[HSE] rhombohedral SnGe2Sb2Te6 [R3m]: theoretical band gap = 0.0 eV
[r²SCAN] trigonal SrPtWO6 [P312]: theoretical band gap = 2.2 eV
[r2SCAN-L] monoclinic HfZrBr8 [P2]: theoretical band gap = 3.0 eV
[r2SCAN+D3(BJ)] HfSSe [P-3m1]: theoretical band gap = 1.0 eV
[HSE] monoclinic scandium dioxide [C2/m], under uniaxial strain of +3% in the [100] direction, other dimensions fixed: theoretical band gap = 5.2 eV
[sX-LDA] monoclinic PtSeS [P2/m] (remark: doubtful: the gap is so narrow that the bands may be crossed or inverted): theoretical band gap = 0.1 eV
[HSE] cubic MgHg3S4 [P-43m]: theoretical band gap = 1.3 eV
[HSE03] monoclinic Pb3SnS4 [C2/m], +1.5% biaxial (001) strain at constant perpendicular cell length: theoretical band gap = 0.5 eV
[HSE] Hf2Pt2Se7Te [P3m1]: theoretical band gap = 0.4 eV
[HSE] β-Cu2HgI4 [I-42m], +3% uniaxial strain along [001], other dimensions held: theoretical band gap = 1.9 eV; vs measured: Cu2HgI4 (I-42m): band gap 1.96 eV (film, optical measurement)
[HISS] orthorhombic Ca2CdCuGa6 [C222]: theoretical band gap = 0.0 eV
[LDA+U] rhombohedral Pb2Zn2SSe3 [R3m]: theoretical band gap = 0.2 eV
[HSE] bcc molybdenum, under uniaxial strain of +1% in the [110] direction, other dimensions fixed: theoretical band gap = 0.0 eV; vs measured: unstrained Mo (Im-3m): band gap 0 eV (a metal, no gap)
[optB88-vdW] tetragonal AlTaGe [P4/nmm], with the lattice vectors of MgTaGe: theoretical band gap = 0.0 eV
[MS1] Al4SbN3 [P21]: theoretical band gap = 1.9 eV
[r²SCAN] zinc blende magnesium selenide, under biaxial strain of +3% in the (001) plane: theoretical band gap = 3.1 eV; vs measured: unstrained MgSe (zincblende, F-43m): band gap 4.0 eV
[GGA-PBEsol] tetragonal BaRhCoAs2 [I-4m2]: theoretical band gap = 0.0 eV
[optB88-vdW] tetragonal CsZn4BiAs2 [P4/mmm], at 2 gigapascals: theoretical band gap = 0.0 eV
[HSE] tetragonal K4IClBr2 [I-4], under biaxial strain of +0.75% in the (001) plane: theoretical band gap = 5.0 eV
[r²SCAN] orthorhombic In2BiO2 [Fmmm]: theoretical band gap = 0.0 eV
[DFT-LDA] Ga5PBi2Sb2 [R3m]: theoretical band gap = 0.0 eV
[PBEsol+DMFT] trigonal TlCdRhCl6 [P312]: theoretical band gap = 2.2 eV
[PBEsol+SOC] monoclinic FeAuBi3 [P2_1/m]: theoretical band gap = 0.0 eV
[HSE] AgAlSnS4 [I-4]: theoretical band gap = 2.8 eV
[rev-vdW-DF2] orthorhombic lanthanum niobate [Cmc2_1]: theoretical band gap = 3.0 eV; vs measured: LaNbO4 (C2/c): optical gap 4.35 eV (from a fit that allows for excitons, at an unstated temperature, by diffuse reflectance, on a powder)
[HSEsol] orthorhombic TiW [Amm2]: theoretical band gap = 0.0 eV
[DD-RSH-CAM] Rb3CuI2 [Immm], +1.5% biaxial strain in the (001) plane, other dimensions held: theoretical band gap = 3.7 eV
[GW (G0W0 from r2SCAN)] monoclinic CdC2N2Se2 [C2/c]: theoretical band gap = 4.2 eV
[r2SCAN+rVV10] trigonal Sn2S2SeTe [P3m1], +1% [1-100] uniaxial strain: theoretical band gap = 0.0 eV
[GGA-PBEsol] tetragonal CdSb2 [P4_32_12]: theoretical band gap = 0.6 eV
[TM] SrBr2 [Pnma]: theoretical band gap = 4.6 eV
[DD-RSH-CAM] BeCu2SnS4 [I-4]: theoretical band gap = 2.3 eV